Computed values

We ran HSEsol on tetragonal Rb2BeO2 [I4/mmm] (on the lattice of K2BeO2) and found that its theoretical min. direct gap is 4.404 eV.

We ran LDA on AsAt3 [R-3] (at 6 GPa) and found that its theoretical min. direct gap is 1.168 eV.

When rhombohedral SrPb3S4 [R-3m] (-0.5% uniaxial strain along [1-100]) is calculated with HSE, the theoretical min. direct gap is 1.462 eV, the energy relative to the unstrained structure is 0.141 meV per atom and the σ (uniaxial, tension positive) is -0.336 GPa.

When monoclinic CaWO4 [P2/c] (-1.6% biaxial strain in the (100) plane) is calculated with DD-RSH-CAM, the theoretical min. direct gap is 6.706 eV.

We ran vdW-DF3-opt2 on monoclinic BiO2 [C2/c] (-1.6% uniaxial strain along [100]) and found that its theoretical min. direct gap is 1.235 eV. In experiments on unstrained BiO2 (C2/c), the optical gap is 2.0 eV (at an unstated temperature).

We ran HSE on stannite-type Cu2ZnSiTe4 (-0.75% uniaxial strain along [110]) and found that its theoretical min. direct gap is 1.160 eV, its energy relative to the unstrained structure is 0.335 meV per atom and its σ (uniaxial, tension positive) is -0.587 GPa. Experimentally, unstrained Cu2ZnSiTe4 (stannite, I-42m) has a band gap of 1.47 eV (300 K, direct).

We ran MS0 on monoclinic ScOF and found that its theoretical min. direct gap is 5.283 eV.

We ran HSE on tetragonal Sr4PbTe5 [I4/mmm] and found that its theoretical min. direct gap is 1.878 eV.